Q: What does r²SCAN give for a sheet of WSe2 (+0.5% biaxial strain in its plane)?
A: The IP is 5.36 eV.

Task: estimate the PBE result for BTaC2 (P63mc).
Answer: calculated direct gap Eg,dir 0.369 eV

Task: estimate the AM05 result for cubic perovskite KMgF3 (Pm-3m) (+3.6% biaxial strain in the (001) plane).
Answer: calculated direct gap Eg,dir 6.958 eV

Task: estimate the WC result for WO3 (P4/nmm).
Answer: volume 13.9 Å³/atom
When WO3 (P4/nmm) is measured, the volume is 13.83 Å³/atom (diffraction).

Q: What does PBE give for MgZnO2 (Pmc21)?
A: The ρ_calc is 4.123 g/cc and the average nearest-neighbor distance is 1.988 Å.

Task: estimate the PBE+U result for Na2MnGe3O9 (P63/m).
Answer: net magnetic moment μ 0.00 μB/atom

Task: estimate the LDA result for InGa4AlSb6 (Cm).
Answer: E_f -0.14 eV atom⁻¹

Task: estimate the PBEsol result for ScAl3O6 (R3).
Answer: conduction-band effective mass 0.75 mₑ